Computed values

Crystal, Symmetry, System, Method, Remark, Result, experiment
rhombohedral PdRuF₆(101̄0) surface, "R3̄, no. 148", thickness t = 7.2 Å, HSE, -, net magnetic moment μ 0.20 μ_B/atom, -
YCuPb, P63mc, "(10-10) surface, 15.8 Å film", HSE03, -, density of states within about 0.2 eV of the Fermi energy 0.306 states/eV per atom, -
orthorhombic In₃Al₂As₃Sb₂, "Imm2, no. 44", -, GGA-PBEsol, -, bulk modulus K 55 GPa, -
K2Y2Si2SeS7, P1, -, r²SCAN, -, mean atomic volume 25.2 Å^3/atom, -
tetragonal ScNbAs, "P4/nmm, no. 129", "Hf-for-Sc substitution, 1 out of 8", r²SCAN, -, density of states within about 0.4 eV of the Fermi energy 0.517 states/eV per atom, -
orthorhombic NbPdSi, "Pnma, no. 62", -, HSEsol, -, density of states within about 0.4 eV of the Fermi energy 0.415 states/eV per atom, -
rhombohedral PbBrI, "R3̄m, no. 166", "neutral Br self-interstitial, 24-atom host supercell", r2SCAN+D3(BJ), -, maximum host-atom displacement 0.747 Å, -
triclinic MoPt₂Se₂S₃Te, "P1, no. 1", -, r2SCAN+rVV10, doubtful, mh* (harmonic average over directions) 0.826 mₑ, -
rhombohedral BaPb₂I₆, "R3̄m, no. 166", -, HSE06+D3(BJ), -, theoretical largest energy gap near the Fermi level 2.961 eV; theoretical energy separation between the highest filled and lowest empty states 2.961 eV, -
rhombohedral CoAuSn₆, "R3̄, no. 148", "Fe-for-Co substitution, 1 out of 4", HSE, -, substitution energy 0.25 eV, -
orthorhombic In₃AlPSb₃, "Pmm2, no. 25", "neutral Sb-on-In antisite defect (site 3 of 3), pure-element reservoirs, 32-atom supercell", GGA-PBEsol, -, formation energy E_f 1.48 eV, -
trigonal Sc₃Cu₂Zn, "P3̄m1, no. 164", "neutral vacant Zn site, 36-atom host supercell", r²SCAN, -, density of states within about 0.4 eV of the Fermi energy 0.743 states/eV per atom, -
tetragonal VFePtPd, "I4̄m2, no. 119", "neutral vacant Pt site, pure-element reservoirs, 32-atom supercell", GGA-PBEsol, doubtful, formation energy E_f 2.81 eV, -
cubic LiScPdSn(110) surface, "F4̄3m, no. 216", thickness t = 6.8 Å, GGA-PBEsol, -, E_surf 1.30 J/m^2, -
HfZr2Co3, P-3m1, "Mn substituting for Zr (site 1 of 3), 1 in 12", GGA-PBEsol, -, density of states within about 0.4 eV of the Fermi energy 0.970 states/eV per atom; spin polarization near the Fermi level -4.81 %; net μ_spin per cell 14.56 μB; maximum spin magnetic moment on a single atom 3.511 μB, -
monoclinic HfV₅, "P2/m, no. 10", -, HSE, -, mean atomic volume 14.7 Å^3/atom, -
SrHfPd2, P4/mmm, "(110) surface, 9.6 Å film", r²SCAN, -, WF 2.86 eV, -
orthorhombic Ta₃TiRu₄Ni₄Pt₄, "Immm, no. 71", -, vdW-DF2, doubtful: it includes the strain energy of another functional's geometry, mixing enthalpy with respect to Pmmm TaRuNiPt and Pmmm TiRuNiPt -3.051 meV per atom, -
rhombohedral RbNbCl₆(112̄0) surface, "R3̄, no. 148", thickness t = 14.1 Å, GGA-PBEsol, -, E_surf 0.03 J/m^2, -
Mg2Y3Au3In, Cm, "Pd substituting for Au (next to 2 In, 4 Mg and 3 Y), 1 in 9", r²SCAN, -, substitution energy 0.09 eV, -
KCN, Cc, -, PET-OMAD-S (machine-learned potential), -, mean atomic volume 22.5 Å^3/atom, -
rock-salt SnTe, Fm-3m, -, r²SCAN, -, shear modulus (VRH average) 30.11 GPa; VRH-averaged elastic modulus E 73.55 GPa; elastic tensor component C11 125.6 GPa; elastic tensor component C12 3.13 GPa; elastic tensor component C44 17.91 GPa; Poisson's ratio from the Hill-averaged bulk and shear moduli 0.221, "shear modulus 20.8 GPa (isotropic average of measured elastic constants), Young's modulus 51.2 GPa (ultrasonic pulse echo), C11 112.5 GPa (298 K), C12 7.5 GPa (298 K), C44 11.72 GPa (298 K), Poisson's ratio 0.267 (isotropic average of measured elastic constants)"
rhombohedral WMoSSe₃, "R3m, no. 160", "As-for-S substitution, 1 out of 4", rVV10, -, theoretical largest energy gap near the Fermi level 0.548 eV; theoretical energy separation between the highest filled and lowest empty states 0.000 eV, -
trigonal CsMgTlCl₆(112̄0) surface, "P312, no. 149", thickness t = 13.3 Å, HISS+SOC, -, VBM depth below vacuum 8.57 eV, -